First-principles data

With PBE+D3(BJ), we obtain for hexagonal close-packed Zn (ε_[0001] = -2%, uniaxial) a calculated VBM–CBM gap of 0.00 eV. When unstrained Zn (P63/mmc) is measured, the band gap is 0 eV (a metal, no gap).
Calculations on TbAg2Ga (Fm-3m, no. 225) with LAK yield a calculated VBM–CBM gap of 0.00 eV.
Calculations on β-BiI (C2/m, no. 12) (relaxed from C2/m polymorph 1) with HSE06@PBE yield a calculated VBM–CBM gap of 1.00 eV. As measured, it has a band gap of 0.12 eV (at 316 K, by angle-resolved photoemission, on a single crystal).
With r2SCAN meta-GGA, we obtain for Sr2NbInO6 (Fm-3m, no. 225) (at 4.5 gigapascals) a calculated VBM–CBM gap of 4.20 eV.